Crystal & Space group & measured & Functional & Bulk modulus [GPa] \\
\hline
RbGaH2 & Pnma, orthorhombic & - & r2SCAN & 18 \\
Co2IrO6 & P42/mnm & - & r2SCAN+U & 266 \\
TiCo5 & Cmmm & - & r2SCAN & 194 \\
Mg3CuSn & Pmma & - & r2SCAN & 51 \\
C14H18Cl2N6O6Pd & P-1 & - & r2SCAN+rVV10 & 13 \\
Sr5Si3F & I4/mcm, tetragonal & - & r2SCAN & 39 \\
FeIr2 & P-3m1, trigonal & - & r2SCAN & 284 \\
ThV2O6(SeO3) & Pbcm & - & r2SCAN & 108 \\
Y6PtSe2S3 & C2/m & - & r2SCAN & 83 \\
C12H9ClMnN8 & P-1, triclinic & - & r2SCAN+rVV10 & 15 \\
Ba2ScGaSe5 & Cmc21, orthorhombic & - & r2SCAN+rVV10 & 43 \\
AgAuGa4 & P4/mmm & - & r2SCAN & 76 \\
CrCo5As & P4/mmm, tetragonal & - & r2SCAN & 157 \\
GaPSe2S2 & C2, monoclinic & - & r2SCAN+rVV10 & 28 \\
Tm2Ni3B6 & Cmmm & - & r2SCAN & 204 \\
ordered Ge0.4375Si0.5625 & P1, triclinic & - & r2SCAN & 86 \\
C8H8N2O3 & P-1, triclinic & - & r2SCAN+rVV10 & 17 \\
4H-Au & - & Au (Fm-3m): bulk modulus = 173 GPa & r2SCAN & 154 \\
Ca2TaNbN4 & P2/m, monoclinic & - & r2SCAN & 209 \\
TmCuGe & P63/mmc, hexagonal & - & r2SCAN & 101 \\
Ba6Mg7 & R-3m, rhombohedral & - & r2SCAN & 16 \\
Y2ScAuO & P4/mmm, tetragonal & - & r2SCAN & 105 \\
Sr3RhN3 & P63/m & - & r2SCAN & 71 \\
Th(C2O4)2·4H2O & C2/c, monoclinic & - & r2SCAN+rVV10 & 35 \\